Formula & Space group & Case & observed & Method & Remark & Calculated electronic band gap [eV] \\
\hline
LaFeO3 & R-3c & spins up-down-up-down & - & DFT-PBEsol & doubtful & 0.00 \\
tetragonal silver copper gallium selenide AgCu$_2$GaSe$_4$ & No. 121 & - & - & mTASK & - & 0.00 \\
monoclinic In$_2$HfSiO$_7$ & No. 8 & +0.8% uniaxial deformation along [001] & - & evGW@r2SCAN & - & 5.50 \\
LuAgMo2O8 & P-3m1 & - & LuAgMo2O8 (scheelite-type, I41/a): band gap 3.08 eV & r2SCAN+SOC & - & 3.41 \\
tetragonal Mn-Co-Pt-Ni compound MnCo$_3$Pt$_2$Ni$_2$ & No. 115 & - & - & DFT-r2SCAN & - & 0.00 \\
rhombohedral Mn-Fe-Co-Ga compound MnFeCo$_4$Ga$_2$ & No. 160 & biaxial ε$_∥$ = +1.2%, (11$\bar{2}$0) plane & - & DFT-r2SCAN & - & 0.00 \\
orthorhombic C$_4$H$_{10}$N$_2$O$_4$ & No. 19 & P = 8 GPa & C4H10N2O4 (P212121) at ambient pressure: optical gap 5.1 eV (single crystal, UV-vis absorbance and diffuse reflectance edge) & DD-r2SCANH & - & 8.60 \\
monoclinic tin oxide Sn$_3$O$_4$ & No. 14 & - & Sn3O4 (P21/c): band gap 2.46 eV (powder, nanostructure, UV-vis diffuse reflectance) & AK13 & - & 2.53 \\